| compound | symmetry | system | functional | remark | result | measured |
|---|---|---|---|---|---|---|
| Pt3NiGeSi3 | Pm | +1% uniaxial strain along [001] | r2SCAN+rVV10 | - | near-Fermi-level density of states (DOS, window half-width ≈ 0.2 eV) 0.281 states/eV per atom | - |
| Ag2 I2 Li2 O1 | #139 | - | SevenNet-0 (machine-learned potential) | - | enthalpy of formation -0.82 eV/atom | - |
| Hf2NbCN2 | P-3m1 | - | TPSS | - | near-Fermi-level density of states (DOS, window half-width ≈ 0.2 eV) 0.305 states/eV per atom | - |
| F3 In1 Li2 | #71 | at p = 4.5 GPa | r2SCAN+D3(BJ) | - | volume per atom 11.2 Å³/atom | - |
| O5 Sc2 Sn1 | #62 | - | PBEsol | - | directionally averaged hole effective mass (harmonic mean) 4.325 m_0 | - |
| Al2 Ga1 N3 | #8 | - | HSE06@PBE | - | calculated energy gap 4.50 eV | Al2 Ga1 N3 (alloy, P63mc): band gap = 4.87 eV (film, optical transmittance and reflectance) |
| Na1 Sb1 | #123 | at the lattice parameters of NaBi | PBE | without LO-TO splitting | ω<sub>max</sub>(Γ) 143 cm-1 | - |
| Bi1 Sb3 Sn2 Te8 | #8 | under biaxial strain of -0.75% in the (100) plane | rev-vdW-DF2 | - | calculated lowest direct band-gap energy E<sub>dir</sub> 0.163 eV | - |